Task: estimate the r²SCAN result for Ni6Si2B in P-62m.
Answer: atomic volume 10.0 Å^3/atom
In experiments on it, the volume is 10.38 Å³/atom (diffraction).

Q: What does r2SCAN+rVV10 give for RbTaS3 in Pna2_1?
A: The calculated energy gap is 0.46 eV.

Q: What does r2SCAN+U give for CaLuCuFeO5 in Pmmm?
A: The formation enthalpy is -2.25 eV/atom.

Task: estimate the r2SCAN+U result for BeMnTiO4 in Imma.
Answer: calculated lowest direct bandgap 0.40 eV

Q: What does r2SCAN+rVV10 give for CsV3Te3 in P-1?
A: The site magnetic moment (max.) is 1.76 μB, the μ0M is 0.00 T and the energy advantage of parallel spin alignment over the best alternative arrangement is -198.5 meV per magnetic atom.

Q: What does r2SCAN+rVV10 give for SrZn2N2 in P-3m1?
A: The bulk modulus B0 is 126 GPa.

Task: estimate the r2SCAN+U result for CsFe2O4 in P-1.
Answer: site magnetic moment (max.) 3.97 μB, μ0M 0.00 T and energy advantage of parallel spin alignment over the best alternative arrangement -59 meV per magnetic atom

Q: What does r²SCAN give for LaRe2B2 in Fddd?
A: The atomic volume is 15.8 Å^3/atom.